Computed values

Pd1 Pt1 Sc1 Zn1 (I-4m2, tetragonal) by PBEsol => density of states within about 0.4 eV of the Fermi energy 0.373 states/eV per atom
Cs1 H2 Rb1 Te2 (P2<sub>1</sub>/m, monoclinic), superlattice with 2/2 periodicity by TM => calculated bandgap energy 2.4 eV
Au2 Ta5 V1 (P-4m2, tetragonal) by rMS-RPBEl (remark: doubtful: it includes the strain energy of another functional's geometry) => formation enthalpy -0.1 eV atom⁻¹
SrCu2O2 (I41/amd) by optB88-vdW (remark: doubtful: the result may owe much to the strain of another method's geometry) => electron effective mass m* 1.26 m₀
S2 Sn1 Te2 Zr1 (Cc, monoclinic) by rVV10 (remark: doubtful: it includes the strain energy of another functional's geometry) => formation enthalpy -0.7 eV atom⁻¹
Al2Si2SbP (Pm), 1 + 1 superlattice by MS2 => calculated bandgap energy 0.8 eV
HfTiC (R3m), 1 + 1 superlattice by PBEsol => calculated bandgap energy 0.0 eV
Co1 Mo1 Nb1 Ti1 (P4mm, tetragonal) by r²SCAN-L => density of states within about 0.4 eV of the Fermi energy 0.913 states/eV per atom
Pd2In3 (P-3m1) by PBEsol => formation enthalpy -0.5 eV atom⁻¹; vs lab value: formation enthalpy -285 kJ/mol (at 300 K, by direct drop calorimetry)
NbCoSi (F-43m) by PBEsol => polycrystalline Poisson's ratio ν (Hill average) 0.270, longitudinal wave velocity of the polycrystalline aggregate 7.234 km/s, speed of sound (shear waves, polycrystal) 4.062 km/s, elastic Debye temperature θ<sub>D</sub> 553.1 K
NdYGa4Sb2 (P4/mmm), 1 + 1 superlattice by PBEsol => largest atomic spin magnetic moment 3.045 μB
As1 Mo2 P1 (Pmm2, orthorhombic), superlattice with 4/4 periodicity by r2SCAN => cell volume per atom 15 Å³/atom